{"compound": "PbSrSe2", "space_group": "R-3m", "method": "DFT (PBEsol)", "remark": "without LO-TO splitting", "highest phonon wavenumber at q = 0 (without LO–TO splitting) [1/cm]": 146}
{"compound": "wurtzite InSb", "space_group": "P63mc", "system": "[0001] axis strained uniaxially by +0.75%", "method": "DFT (PBEsol)", "remark": "without LO-TO splitting", "highest phonon wavenumber at q = 0 (without LO–TO splitting) [1/cm]": 174, "experiment": "unstrained InSb (zinc blende, F-43m): highest zone-centre phonon = 180 cm⁻¹ (Raman spectroscopy)"}
{"compound": "MoAs2", "space_group": "C2/m", "system": "biaxially strained by -0.8% in the (001) plane", "method": "DFT (PBEsol)", "remark": "without LO-TO splitting", "highest phonon wavenumber at q = 0 (without LO–TO splitting) [1/cm]": 316}
{"compound": "AgLuFr2Br6", "space_group": "Fm-3m", "method": "r2SCAN+D3(BJ)-ATM", "remark": "without LO-TO splitting", "highest phonon wavenumber at q = 0 (without LO–TO splitting) [1/cm]": 188}
{"compound": "CdAt2", "space_group": "R-3m", "system": "at 0.5 GPa", "method": "r2SCAN+D3(BJ)", "remark": "without LO-TO splitting", "highest phonon wavenumber at q = 0 (without LO–TO splitting) [1/cm]": 124}
{"compound": "HfTe2", "space_group": "P63mc", "system": "pressure: 1.5 GPa", "method": "rVV10", "remark": "without LO-TO splitting", "highest phonon wavenumber at q = 0 (without LO–TO splitting) [1/cm]": 181}
{"compound": "MgZrNi4", "space_group": "F-43m", "method": "EAM (force field)", "remark": "without LO-TO splitting", "highest phonon wavenumber at q = 0 (without LO–TO splitting) [1/cm]": 352}
{"compound": "VTaCSe2", "space_group": "P3m1", "method": "rVV10", "remark": "without LO-TO splitting", "highest phonon wavenumber at q = 0 (without LO–TO splitting) [1/cm]": 560}
{"compound": "Pd5ZnAs", "space_group": "P4/mmm", "method": "DFT (r2SCAN)", "remark": "without LO-TO splitting", "highest phonon wavenumber at q = 0 (without LO–TO splitting) [1/cm]": 238}
{"compound": "GeBi2Te4", "space_group": "R3m", "method": "rVV10", "remark": "without LO-TO splitting", "highest phonon wavenumber at q = 0 (without LO–TO splitting) [1/cm]": 164, "experiment": "GeBi2Te4 (R-3m): highest zone-centre phonon = 159.8 cm⁻¹ (single crystal, 4 K, Raman scattering)"}
{"compound": "YGaGe2", "space_group": "P4/mmm", "method": "MACE-MPA-0 (machine-learned potential)", "remark": "without LO-TO splitting", "highest phonon wavenumber at q = 0 (without LO–TO splitting) [1/cm]": 188}
{"compound": "BiCa2I", "space_group": "R-3m", "method": "DFT (PBEsol)", "remark": "without LO-TO splitting", "highest phonon wavenumber at q = 0 (without LO–TO splitting) [1/cm]": 196}
{"compound": "BiGaBa2O6", "space_group": "Fm-3m", "method": "MACE-MPA-0+D3(BJ) (machine-learned potential)", "remark": "without LO-TO splitting", "highest phonon wavenumber at q = 0 (without LO–TO splitting) [1/cm]": 642}
{"compound": "Hg4ZnSe2Te3", "space_group": "Imm2", "system": "+3% shear strain between [001] and [010]", "method": "DFT (PBEsol)", "remark": "without LO-TO splitting", "highest phonon wavenumber at q = 0 (without LO–TO splitting) [1/cm]": 180}
{"compound": "CdCs2S2", "space_group": "Ibam", "method": "DFT (r2SCAN)", "remark": "without LO-TO splitting", "highest phonon wavenumber at q = 0 (without LO–TO splitting) [1/cm]": 269}
{"compound": "NiFe3Ti8", "space_group": "P422", "method": "DFT (r2SCAN)", "remark": "without LO-TO splitting", "highest phonon wavenumber at q = 0 (without LO–TO splitting) [1/cm]": 338}
{"compound": "KBr2", "space_group": "C2/m", "method": "DFT (r2SCAN)", "remark": "without LO-TO splitting", "highest phonon wavenumber at q = 0 (without LO–TO splitting) [1/cm]": 200}
{"compound": "Sn2HfS6", "space_group": "P-31m", "method": "rVV10", "remark": "without LO-TO splitting", "highest phonon wavenumber at q = 0 (without LO–TO splitting) [1/cm]": 314}
{"compound": "Ni4GeSi", "space_group": "P4/mmm", "method": "MACE-MPA-0 (machine-learned potential)", "remark": "doubtful: it relaxed to a cell whose proportions differ from the given one's by over 8%; without LO-TO splitting", "highest phonon wavenumber at q = 0 (without LO–TO splitting) [1/cm]": 359}
{"compound": "ZnCd3Se3Te", "space_group": "Cm", "system": "+1.5% [100] uniaxial strain, lateral dimensions fixed", "method": "hybrid DFT (HSE06)", "remark": "without LO-TO splitting", "highest phonon wavenumber at q = 0 (without LO–TO splitting) [1/cm]": 184}
{"compound": "α-ThSi2-type LaGe2", "space_group": "I41/amd", "system": "+1.5% [001] uniaxial strain, lateral dimensions fixed", "method": "hybrid DFT (HSE06)", "remark": "without LO-TO splitting", "highest phonon wavenumber at q = 0 (without LO–TO splitting) [1/cm]": 213}
{"compound": "TaCu", "space_group": "P4/nmm", "method": "PET-OMat-S (machine-learned potential)", "remark": "without LO-TO splitting", "highest phonon wavenumber at q = 0 (without LO–TO splitting) [1/cm]": 199}
{"compound": "CoRuTa", "space_group": "P63/mmc", "method": "DFT (PBEsol)", "remark": "without LO-TO splitting", "highest phonon wavenumber at q = 0 (without LO–TO splitting) [1/cm]": 268}
{"compound": "AlPtSi", "space_group": "P4/nmm", "method": "DFT (PBEsol)", "remark": "without LO-TO splitting", "highest phonon wavenumber at q = 0 (without LO–TO splitting) [1/cm]": 342}
{"compound": "Ga2InTe2Se", "space_group": "Cm", "system": "biaxially strained by +3% in the (001) plane", "method": "r2SCAN+D3(BJ)", "remark": "without LO-TO splitting", "highest phonon wavenumber at q = 0 (without LO–TO splitting) [1/cm]": 276}
{"compound": "IrTiGe", "space_group": "P-6m2", "system": "[0001] axis strained uniaxially by -0.75%", "method": "hybrid DFT (HSE06)", "remark": "without LO-TO splitting", "highest phonon wavenumber at q = 0 (without LO–TO splitting) [1/cm]": 267}
{"compound": "KTlRb2H4", "space_group": "Cmmm", "method": "rev-vdW-DF2", "remark": "without LO-TO splitting", "highest phonon wavenumber at q = 0 (without LO–TO splitting) [1/cm]": 792}
{"compound": "SrCdO2", "space_group": "P3121", "system": "on the lattice of SrZnO2", "method": "DFT (r2SCAN)", "remark": "without LO-TO splitting", "highest phonon wavenumber at q = 0 (without LO–TO splitting) [1/cm]": 679}
{"compound": "Mg3HgSe2Te2", "space_group": "P3m1", "system": "on the lattice of Cd3HgSe2Te2", "method": "DFT (r2SCAN)", "remark": "without LO-TO splitting", "highest phonon wavenumber at q = 0 (without LO–TO splitting) [1/cm]": 282}
{"compound": "PbSc2HfO6", "space_group": "R3", "method": "DFT (PBEsol)", "remark": "without LO-TO splitting", "highest phonon wavenumber at q = 0 (without LO–TO splitting) [1/cm]": 661}
{"compound": "Cu3YSb2", "space_group": "P-3m1", "method": "hybrid DFT (HSE06)", "remark": "without LO-TO splitting", "highest phonon wavenumber at q = 0 (without LO–TO splitting) [1/cm]": 176}
{"compound": "Ti3Se", "space_group": "Cmcm", "system": "fixed Ti3S cell", "method": "DFT (PBEsol)", "remark": "without LO-TO splitting", "highest phonon wavenumber at q = 0 (without LO–TO splitting) [1/cm]": 360}